Simulation summary

crystal	symmetry	case	theory	result	expt.
LaNiSn	Pnma	-	DFT (r2SCAN)	volume 22.4 Å³/atom	-
Ta3SeI4Br3	P63mc	-	r²SCAN+rVV10	bulk modulus 30 GPa	-
ScHf3Al8	R3m	-	DFT (r2SCAN)	root-mean-square Fermi velocity 3.38 10⁵ m/s; plasma frequency along a 2.47 eV; plasma frequency along b 2.47 eV; plasma frequency along c 2.55 eV	-
AgAlTe2	I-42d	-	HSEsol	volume 29.8 Å³/atom	volume 29.31 Å³/atom (diffraction)
InWO4	Cmmm	-	harmonic phonons (r²SCAN+U, with PBEsol+U's Born charges)	lowest optical phonon at Γ (negative if imaginary) by r2SCAN+U 92 cm⁻¹; highest phonon at Γ without the LO shift by r2SCAN+U 824 cm⁻¹; lowest phonon among the waves that double the cell (negative if imaginary) by r2SCAN+U 54 cm⁻¹; most imaginary phonon (negative, or 0 if there is none) by r2SCAN+U 0 cm⁻¹; top of the phonon spectrum by r2SCAN+U 845 cm⁻¹; mean phonon frequency by r2SCAN+U 367 cm⁻¹	-
InAs3O9	P63/m	-	DFT (r2SCAN)	net magnetic moment 0.00 μB/atom	-
Li3Sr2CuSi2O8	P2	-	DFT (r2SCAN)	net magnetic moment 0.00 μB/atom	-
Ta7Se2S	Cm	-	r²SCAN+rVV10	formation energy -0.50 eV/atom	-
SiO2	P2/m	-	r²SCAN+rVV10	calculated least direct gap 6.10 eV	SiO2 (P42/mnm): optical gap 8.75 eV (single crystal, 290 K, optical absorption threshold)
kesterite-type copper zinc silicon sulfide	-	-	DFT (r2SCAN)	volume 17.9 Å³/atom	Cu2ZnSiS4 (Pmn21): volume 18.26 Å³/atom (296 K, diffraction)
Zr3PS4	R-3m	-	DFT (r2SCAN)	shear modulus 23 GPa; Young's modulus 56 GPa	-
Sm4RhSn4	C2/m	(20-1) face	DFT (PBEsol)	surface energy 0.81 J/m2	-
AlO(OH)	R3m	-	vdW-DF-cx	net magnetic moment 0.00 μB/atom	-
ramsdellite titanium dioxide	Pnma	(100) face, on: cation	r²SCAN+U	adsorption energy of H2O on a metal or metalloid ion -0.93 eV; adsorption energy of NH3 on a metal or metalloid ion -1.13 eV; adsorption energy of H2O on a metal or metalloid ion less that of NH3 0.20 eV	-
MoCd7As16	I222	-	r²SCAN+rVV10	volume 24.8 Å³/atom	-
Nb6GaC4	Cmcm	-	DFT (r2SCAN)	formation energy -0.64 eV/atom	-